{"formula": "B1 KCl", "case": "under 8 GPa pressure", "xc": "optB88-vdW", "remark": "without LO-TO splitting", "highest phonon wavenumber at q = 0 (without LO–TO splitting) [cm-1]": 234, "experiment": "KCl (Fm-3m) at ambient pressure: highest zone-centre phonon = 145.4 cm⁻¹"}
{"formula": "Hf2 N3 Ti1", "sg": "#10", "xc": "LDA", "DOS within ~0.4 eV of E_F [states/eV per atom]": 0.364}
{"formula": "ordered Mg0.25Cd0.5Zn0.25S", "sg": "#156", "case": "ε_[11-20] = -1.2%, uniaxial", "xc": "GGA-PBEsol", "elastic strain energy [meV/atom]": 0.648, "σ_uniaxial (tensile > 0) [GPa]": -0.679}
{"formula": "Al1 Ga2 N3", "sg": "#156", "case": "+3% (0001) biaxial strain, out-of-plane dimension fixed", "xc": "HSEsol", "theoretical energy band gap [eV]": 3.14, "experiment": "Al1 Ga2 N3 (alloy, P63mc): band gap = 4.09 eV (film, photoluminescence peak)"}
{"formula": "Cd6 S7 Zn1", "sg": "#119", "case": "biaxial ε_∥ = -3%, (110) plane", "xc": "PET-OMat-S+D3(BJ) (machine-learned potential)", "volume per atom [Å^3/atom]": 23.8}
{"formula": "Mg1 S6 Zn5", "sg": "#146", "xc": "GGA-PBE", "effective mass of electrons [m₀]": 0.19}
{"formula": "Ta2NbN3", "sg": "Imm2", "case": "+2.4% biaxial strain in the (001) plane", "xc": "r²SCAN", "volume per atom [Å^3/atom]": 11.8}
{"formula": "tetragonal YOCl", "sg": "P4/nmm", "case": "+1.5% biaxial strain in the (110) plane", "xc": "PET-OMat-S+D3(BJ) (machine-learned potential)", "volume per atom [Å^3/atom]": 16.9, "experiment": "unstrained YOCl (P4/nmm): volume = 16.75 Å³/atom (diffraction)"}